1. CrNi$_6$Si in P4/mmm, tetragonal: DFT (PBEsol) enthalpy of formation -0.26 eV/atom
2. Ta2TiMo9 in Immm: DFT (PBEsol) enthalpy of formation -0.14 eV/atom
3. Au$_2$Ag$_3$ in R-3m, rhombohedral: DFT-LDA enthalpy of formation -0.04 eV/atom
4. Gd$_2$Zn$_2$Cu in C2/m, monoclinic: DFT (r2SCAN) (remark: doubtful: it relaxed to a cell whose proportions differ from the given one's by over 8%) enthalpy of formation -0.29 eV/atom
5. Fe$_2$Ni$_9$Pb in P4/mmm, tetragonal: hybrid DFT (HSE06) (remark: doubtful: it includes the strain energy of another functional's geometry) enthalpy of formation -0.11 eV/atom
6. V$_2$IrCo in R-3m, rhombohedral: OFR2 (remark: not the ground state; doubtful: it includes the strain energy of another functional's geometry) enthalpy of formation -0.21 eV/atom
7. Ta$_3$Ir$_2$ in P4/mmm, tetragonal: DFT-LDA (remark: doubtful: it includes the strain energy of another functional's geometry) enthalpy of formation -0.44 eV/atom
8. NbRuCu$_4$ in F-43m, cubic: hybrid DFT (HSE06) enthalpy of formation 0.04 eV/atom
9. Rh$_2$Al$_3$ in I4/mmm, tetragonal: PET-OMAD-S (machine-learned potential) enthalpy of formation -0.89 eV/atom
10. LuWO$_4$ in C2/c, monoclinic: DFT (r2SCAN) enthalpy of formation -2.89 eV/atom
11. SrAg2Pd in Cmcm: MS-B86bl (remark: doubtful: it includes the strain energy of another functional's geometry) enthalpy of formation -0.28 eV/atom
12. Ag2Al2SeS3 in C2/m: vdW-DF3-opt2 (remark: doubtful: it includes the strain energy of another functional's geometry) enthalpy of formation -0.65 eV/atom
13. Ru$_4$CoPt$_3$Al$_8$ in I4/mmm, tetragonal: DFT (PBEsol) enthalpy of formation -0.87 eV/atom
14. Heusler MnRu$_2$Sb: hybrid DFT (HSE06) enthalpy of formation -0.39 eV/atom
15. AgHg$_2$GaS$_2$Se$_2$ in Cm, monoclinic: r2SCAN+rVV10 (remark: doubtful: it includes the strain energy of another functional's geometry) enthalpy of formation -0.35 eV/atom
16. La$_2$Si$_2$O$_7$ in P2$_1$, monoclinic: r2SCAN+D3(BJ) enthalpy of formation -3.35 eV/atom
17. BaCuSeO6 in P312: revTPSS (remark: doubtful: it includes the strain energy of another functional's geometry) enthalpy of formation -1.05 eV/atom
18. MnS$_6$F$_2$ in C2/m, monoclinic, moments aligned ferromagnetically: r2SCAN+rVV10 enthalpy of formation -0.87 eV/atom
19. YInOSe$_2$ in P4/nmm, tetragonal: DFT (r2SCAN) enthalpy of formation -2.03 eV/atom
20. Cs$_2$RhI$_5$ in P4/mmm, tetragonal: DFT (r2SCAN) enthalpy of formation -1.16 eV/atom
21. CrMo2SiN2 in P4mm: PET-OMat-S (machine-learned potential) enthalpy of formation -0.28 eV/atom
22. Ni$_2$CuSn in P4/mmm, tetragonal: revTPSS (remark: doubtful: it includes the strain energy of another functional's geometry) enthalpy of formation -0.18 eV/atom
23. Sc$_3$Ir$_2$Mg$_3$ in P-62m, hexagonal: MS-B86bl enthalpy of formation -0.47 eV/atom
24. Co6BSiGe in P-6, spins ferromagnetic: DFT-LDA (remark: doubtful: it includes the strain energy of another functional's geometry) enthalpy of formation -0.32 eV/atom
25. Ge$_2$Te$_5$ in C2/m, monoclinic: SCAN enthalpy of formation 0.02 eV/atom
26. Ca$_4$SnGeSe$_6$ in C2/m, monoclinic: SevenNet-l3i5 (machine-learned potential) enthalpy of formation -1.41 eV/atom
27. RaFe2Bi2 in I4/mmm: DFT (PBEsol) enthalpy of formation 0.05 eV/atom
28. Hf$_2$TaVCr$_8$ in P-4m2, tetragonal: MS-B86bl enthalpy of formation 0.05 eV/atom
29. Hf$_2$TaMoS$_8$ in P3m1, trigonal: r2SCAN+rVV10 enthalpy of formation -1.39 eV/atom
30. TiPtNiZn in I-4m2, tetragonal: RPA@r2SCAN enthalpy of formation -0.65 eV/atom
31. FeGa$_3$ in P4$_2$/mnm, tetragonal: DFT (PBEsol) enthalpy of formation -0.27 eV/atom [measured: formation enthalpy -99.2 kJ/mol (powder, 298 K, direct synthesis calorimetry)]
32. SrZrPI in R3m, rhombohedral: MS0 enthalpy of formation -1.11 eV/atom